Computed values

Formula  Symmetry  Functional  Result  observed
strontium subnitride (Sr2N)  R-3m  DFT-PBEsol  density 3.652 g/cm³; average distance from each atom to its closest neighbor 2.582 angstrom; length of lattice vector a 3.798 angstrom; length of lattice vector c 20.66 angstrom; average distance from the Sr site to its 3 nearest neighbors 2.582 angstrom  density 3.547 g/cm³ (X-ray), a = 3.857, c = 20.696 Å (anti-CdCl2 type, neutron powder diffraction)
YCd  Pm-3m  DFT-PBEsol  density 6.661 g/cm³; average distance from each atom to its closest neighbor 3.194 angstrom; length of lattice vector a 3.689 angstrom; average distance from the Cd site to its 8 nearest neighbors 3.194 angstrom  a = 3.719 Å (diffraction)
ordered ZnSe0.5Te0.5  P-4m2  DFT-PBEsol  density 5.575 g/cm³; average distance from each atom to its closest neighbor 2.507 angstrom; length of lattice vector a 4.149 angstrom; length of lattice vector c 5.836 angstrom; average distance from the Zn site to its 4 nearest neighbors 2.538 angstrom  -
NaTl-type LiCd  -  DFT-PBEsol  density 5.502 g/cm³; average distance from each atom to its closest neighbor 2.860 angstrom; length of lattice vector a 6.605 angstrom; average distance from the Cd site to its 8 nearest neighbors 2.860 angstrom  a = 6.701 Å (NaTl type (B32))